Computed values

TaW2Ga in P4/mmm was studied in MS-PBEl, where its heat of formation equals 0.08 eV atom⁻¹. LaCuAl6 in P4/mmm was studied in DFT (PBEsol), where its bulk elastic modulus equals 82 GPa. Within hybrid DFT (HSE06), La4Se3SCl4 in Pm ((001)-plane biaxial strain: -1.2%) is found to have a calculated energy gap of 2.21 eV. Mg3Hf4Zr2 in P-1 (at 3 GPa) was studied in DFT (r2SCAN), where its lattice parameter a equals 5.492 Å, its b lattice parameter equals 5.493 Å, its c lattice constant equals 7.813 Å, its crystallographic density Dx equals 8.106 g cm⁻³, its mean nearest-neighbour distance equals 3.062 Å and its shortest Mg nearest-neighbour distance equals 3.159 Å. Within DFT (r2SCAN), Ga2Al3P5 in I-4m2 is found to have a min. optical phonon freq. at Γ (imag. as negative) of 83.87 cm^-1, a directionally averaged lattice thermal conductivity κL at 300 K of 41.85 W/mK, a phonon thermal conductivity perpendicular to the c-axis at 300 K of 49.84 W/mK and an isotopically pure lattice thermal conductivity κ_pure at 300 K, averaged over x, y and z of 42.84 W/mK. Within rVV10, ScSb3SeTe5 in R3m is found to have a calculated energy gap of 0.22 eV. platinum monosilicide in P4/nmm was studied in PET-OMat-S (machine-learned potential), where its volume equals 14.9 Å3/atom. As measured, PtSi (Pnma) has a volume of 14.95 Å³/atom (diffraction). Ta3W2 in I4/mmm was studied in hybrid DFT (HSE06) (remark: doubtful: it includes the strain energy of another functional's geometry), where its heat of formation equals -0.08 eV atom⁻¹.